Calculated properties

Formula, Symmetry, System, Theory, Remark, Result, experiment
BaCuBi, I41md, "(110) surface, 5.0 Å film", HISS, -, calculated min. direct gap 0.944 eV, -
Sc3SnO, P4/mbm, -, HSE06 hybrid DFT, -, average DOS within approximately ±0.2 eV of the Fermi level 0.420 states/eV per atom, -
Ra2Sn, Fm-3m, "(111) surface, 19.6 Å film", r2SCAN meta-GGA, -, IP 2.0 eV, -
Bi2InSb3Te9, P3m1, "Ge substituting for Bi (site 1 of 2), 1 in 6", r2SCAN+D3(BJ), -, substitution energy E_sub 0.8 eV, -
W2STe3, Pmn21, "neutral W vacancy (next to 3 S and 3 Te), 24-atom cell, from the pure elements", SevenNet-0 (machine-learned potential), doubtful: it includes the strain energy of another functional's geometry, formation energy 2.3 eV, -
GeSb2Te4, R-3m, -, DFT-LDA, -, average DOS within approximately ±0.2 eV of the Fermi level 0.324 states/eV per atom, -
ordered MgHf0.5Zr0.5Sb2, P2/m, -, HSE06 hybrid DFT, -, average DOS within approximately ±0.4 eV of the Fermi level 0.200 states/eV per atom, -
Pt3IrBa2Ge4, P-4m2, "neutral Pt(i) defect, 30-atom cell, μi = μi(pure element)", TM, doubtful: it includes the strain energy of another functional's geometry, formation energy 1.2 eV, -
Zn3Ni2Pd2, R-3m, "(001) surface, 12.0 Å thick film", HSE06 hybrid DFT, -, average DOS within approximately ±0.2 eV of the Fermi level 0.374 states/eV per atom, -
Bi4Au3La3, I-43d, "Se(Bi) defect, 1 out of 16", r2SCAN meta-GGA, -, unit-cell parameter a 10.39 angstrom; mean distance between the dopant and its 3 nearest neighbours 2.951 angstrom; atomic volume change ΔΩ/Ω0 -0.254 %, -
Cd6Se5Te, P31m, "(10-10) surface, 19.6 Å thick film", vdW-DF, doubtful: it includes the strain energy of another functional's geometry, surface energy σ 0.4 J/m^2, -
Al5WTi6, Cmmm, "(010) surface, 18.5 Å thick film", EAM (force field), -, surface energy σ 1.0 J/m^2, -
AlGa2Zr6, P-62m, "(10-10) surface, 19.5 Å thick film", r2SCAN meta-GGA, -, surface energy σ 1.9 J/m^2, -
BaPt2Cu3, P6/mmm, -, PET-OMAD-S (machine-learned potential), -, "elastic constant C44 56.39 GPa; VRH Poisson's ratio 0.330; speed of sound (longitudinal, polycrystalline) 3.788 km s⁻¹; speed of sound (shear waves, polycrystal) 1.909 km s⁻¹; Debye temperature ΘD from the average sound velocity 245.8 K", -
Au3Sr, R-3m, "(11-20) surface, 4.7 Å thick film", vdW-DF3-opt1, -, E_vac − EF 4.9 eV, -
VIrAl2, Fm-3m, "Pd substituting for Ir, 1 in 8", PET-OMat-S (machine-learned potential), -, substitution energy E_sub 0.4 eV, -
K2CsAt3, P-3m1, "(10-10) surface, 4.5 Å thick film", r2SCAN+rVV10, -, surface energy σ 0.3 J/m^2, -
CoV5, Cmmm, "(010) surface, 18.3 Å thick film", r2SCAN meta-GGA, -, E_vac − EF 4.9 eV, -
ordered Mn2FeGe0.5Si0.5, P-4m2, "neutral Si(Mn) defect (site 3 of 3), calculated in a cell of 32 atoms", r2SCAN+rVV10, -, average DOS within approximately ±0.4 eV of the Fermi level 0.611 states/eV per atom; DOS spin polarization near EF -2.94 %; total magnetic moment per cell 60.66 μ_B; largest local spin magnetic moment μ_spin 3.378 μ_B, -
AuSr2P, R3m, -, LDA (VWN), -, calculated energy band gap 0.5 eV, -
VO2, I4/m, "(100) surface, 15.0 Å thick film", HSE06 hybrid DFT, -, largest local spin magnetic moment μ_spin 1.078 μ_B, -
V4Pd5, I4/mmm, "(001) surface, 7.4 Å film", r2SCAN+SOC, -, average DOS within approximately ±0.2 eV of the Fermi level 0.870 states/eV per atom, -
Cs4IrO4, C2/m, "(010) surface, 13.3 Å film", HSE06 hybrid DFT, -, calculated energy band gap 1.9 eV, -
InAgAuPd, I-4m2, -, HSE06 hybrid DFT, -, E_f -0.4 eV/atom, -
AlY4SiNO8, P2_1/c, -, DFT (PBEsol), -, calculated widest DOS gap near the Fermi level EF 3.779 eV; calculated energy gap between occupied and unoccupied states 3.779 eV, "band gap 4.56 eV (powder, 295 K, diffuse reflectance)"
AcHO2, P2_1/m, -, TPSS, -, me* 0.39 m₀, -
YCuO3, Pbcm, -, r2SCAN meta-GGA, -, hole conductivity effective mass (directional harmonic mean) 1.249 m₀, -
In6MgCa2, P-3m1, -, PET-OMat-S (machine-learned potential), -, bulk modulus K 36 GPa, -
Mg3Nb6O11, P-3m1, "Ba substituting for Mg (6-fold site), 1 in 6", vdW-DF-cx, doubtful: it includes the strain energy of another functional's geometry, substitution energy E_sub 2.4 eV, -
W4Ru6NiPt, P1, -, HSE06 hybrid DFT, -, average DOS within approximately ±0.4 eV of the Fermi level 0.714 states/eV per atom; energy relative to the composition-weighted average of W2Ru3Ni and W2Ru3Pt in their Cm forms -0.421 meV atom⁻¹, -
ordered FeGa0.25Al0.75, Pmmm, -, DFT-LDA, -, average DOS within approximately ±0.4 eV of the Fermi level 1.159 states/eV per atom; DOS spin polarization near EF -49.96 %; largest local spin magnetic moment μ_spin 0.883 μ_B, -
Pt3Rb2S4, Fmmm, -, GW (G0W0 from r2SCAN), -, calculated widest DOS gap near the Fermi level EF 2.401 eV; calculated energy gap between occupied and unoccupied states 2.401 eV, -